Simulation summary

## Cu2MgSiS4 in I-42m, (105) surface
r²SCAN results
surface energy: 0.59 J/m²

## TlSn4Se8 in R-3m
r2SCAN+rVV10 results
volume: 30.4 Å³ per atom

## Ba2ZnWO6 in Fm-3m
r2SCANh results
volume: 13.3 Å³ per atom
lab value: volume 13.37 Å³/atom (diffraction)

## wurtz-stannite Ag2CdGeS4, temperature: 600, bands: hse06, carriers: electrons, doping: 19
derived from AMSET without the carriers' screening of phonons (r2SCAN's bands fitted to HSE06's, with spin-orbit coupling), and from the phonons' Boltzmann equation (r2SCAN) results
peak figure of merit with electrons at 600 K for the lattice scaled from 300 K: 0.443

## CaPr2Cu4P4 in P-3m1
r²SCAN results
remark: only rough, in a semimetal
ratio of the second-greatest to the greatest of the three principal plasma energies: 1

## (10-10) V4AlC3 MAX phase surface in P6_3/mmc
r²SCAN results
work function: 4.24 eV

## AlGeO3 in P-31m, gap: HSE06, wavelength: 193, thickness: 500
r2SCAN with independent particles and HSE06's gap, where absorption reaches 1 per μm results
photon energy at which absorption reaches 1 per μm: 5.07 eV

## CuZn2AlS4 in I-42m
r2SCANh results
calculated least direct gap: 2.96 eV
density: 3.82 g/cm³
energy above competing phases: 1 meV/atom

## NiTa2O6 in P42/mnm, (110) surface
r²SCAN results
surface energy: 1.09 J/m²

## HoCrTeO6 in P-31c
r2SCAN+U results
free path beyond which half of the heat is carried at 300 K by the Boltzmann equation in r2SCAN+U: 59.4 nm
share of the heat-carrying phonons' scattering that is by four-phonon collisions at 300 K by the Boltzmann equation in r2SCAN+U: 3.8 %

## Pd4Au3Ga in P4/mmm
r2SCAN+rVV10 results
bulk modulus: 177 GPa

## rock-salt TiC in Fm-3m
r²SCAN results
density: 4.91 g/cm³
energy above competing phases: -48 meV/atom
cohesive energy: 7.13 eV/atom
states at Fermi level: 0.12 per eV per atom
lab value: density 4.92 g/cm³ (298 K), cohesive energy 328 kcal/mol

## Y6PoO12 in R-3
r²SCAN results
electronic permittivity by r2SCAN: 4.22

## Zr6PtSb2 in P-62m
phonons alone in PBEsol, at 300 K results
mean free path of electrons at 300 K: 4.4 nm

## Ti5Ru in C2/m
r2SCAN, from the optical spectrum results
plasma energy of the free electrons: 3.12 eV

## MnNi3Ga in C2/c, (100) surface
r²SCAN results
work function: 4.74 eV

## Ti2NbBi in P4/mmm
r²SCAN results
bulk modulus: 126 GPa

## LaPaS4 in R-3m
AMSET without the carriers' screening of phonons (r2SCAN's bands fitted to HSE06's, with spin-orbit coupling) results
share of polar phonons in the pure crystal's scattering of holes at 900 K: 89 %
ratio of the best axis's peak power factor with holes at 900 K by AMSET to the worst axis's at that doping: 1.1
peak power factor with holes at 900 K by AMSET along the best axis: 15.7 μW/(cm K²)
conductivity with 10¹⁹ holes per cm³ at 900 K by AMSET: 3 S/cm
mobility with 10¹⁹ holes per cm³ at 900 K by AMSET: 2 cm²/(V s)

## Sc4HfN4 in I4/m
Ziman's formula (on r2SCAN's electron-phonon coupling, with PBEsol's spin-orbit correction) results
rise of the phonon-limited resistivity with temperature at 300 K in r2SCAN, with any correction for spin-orbit coupling: 0.488 % per K

## SnSb2Te4 in R-3m
vdW-DF-cx results
density: 6.52 g/cm³
energy above competing phases: 2 meV/atom
lab value: density 6.493 g/cm³ (trigonal, calculated from lattice parameters)

## Sc3AsTe2 in C2/m
GGA-PBEsol results
energy of formation: -1.31 eV per atom

## CsAgThS3 in Cmcm
r2SCAN+rVV10 results
bulk modulus: 35 GPa

## K2GeTe4 in P2_1/c
G0W0 from r2SCAN results
calculated least direct gap by G0W0, before the exciton: 2.47 eV

## Mg3Ge9B36C in R3m
GGA-PBEsol results
net moment: 0.00 μB per atom